Experiment gives ScCo2Sn (Fm-3m) an ordered moment of 0.55 μB (for Co, magnetization at 5 K). According to r2SCAN, Heusler ScCo₂Sn has an electronic DOS in a window of about ±0.2 eV centered on the Fermi energy of 0.439 states/eV per atom, a mean Fermi velocity ⟨vF⟩ of 4.180 10⁵ m/s, a degree of spin polarisation around EF of 21.91 % and a largest on-site spin moment of 0.891 Bohr magnetons. At the PBEsol level, PbZnSeTe (P3m1) (remark: doubtful: the gap is so narrow that the bands may be crossed or inverted) shows a calculated smallest direct gap of 0.355 eV.